With GAM, we obtain for the cobalt nickel silicide Co3Ni3Si4 (space group Pmm2) a mean density of states in a window of roughly ±0.4 eV centred on EF of 0.711 states/eV per atom, a spin polarisation in the vicinity of the Fermi level of -27.97 % and a largest on-site spin moment of 1.235 μ_B. With HSE06+D3(BJ), we obtain for a Sb-on-Hf substitution (Sb_Hf) (site 2 of 2) in hafnium tantalum tin sulfide Hf2TaSnS8 (space group P3m1) (1 in 8) a mean density of states in a window of roughly ±0.4 eV centred on EF of 0.166 states/eV per atom. With r²SCAN, we obtain for O substituting for C in Ge2Si5C (space group Amm2) (1 in 4) a mean density of states in a window of roughly ±0.4 eV centred on EF of 0.149 states/eV per atom. With r²SCAN, we obtain for a Pb-on-Sn substitution (Pb_Sn) in Nb6FeSn intermetallic (space group Pm-3) (1 in 4) (remark: doubtful: the cells may be in different spin or electronic states, so their differences needn't come from the stated change) a mean density of states in a window of roughly ±0.4 eV centred on EF of 0.930 states/eV per atom. With HSE06, we obtain for a neutral Te-on-Cu antisite defect (Te_Cu) (site 2 of 3) in copper niobium tungsten telluride Cu6NbWTe8 (space group P-4m2) (32-atom cell) (remark: doubtful: a missing or small moment may come from starting with too little spin, or none) a mean density of states in a window of roughly ±0.4 eV centred on EF of 0.228 states/eV per atom. Calculations on Ta3W3Mo intermetallic (space group R3m) with HSEsol yield a mean density of states in a window of roughly ±0.4 eV centred on EF of 0.503 states/eV per atom. Calculations on L12 FeNi3 (space group Pm-3m) with PBEsol yield a mean density of states in a window of roughly ±0.4 eV centred on EF of 0.887 states/eV per atom, a spin polarisation in the vicinity of the Fermi level of -60.38 %, a Hill-averaged shear modulus GH of 107.2 GPa, an aggregate Young's modulus Y (VRH) of 277.2 GPa, a largest on-site spin moment of 2.828 μ_B and a Poisson's ratio (Voigt–Reuss–Hill average) of 0.293. Measurements on it find an ordered moment of 2.97 μB (for Fe, neutron diffraction). With r²SCAN, we obtain for a neutral Cu-on-Al antisite defect (Cu_Al) (8-fold site) in Co3CuAl4 intermetallic (space group P4/mmm) (32-atom cell) a mean density of states in a window of roughly ±0.4 eV centred on EF of 0.375 states/eV per atom.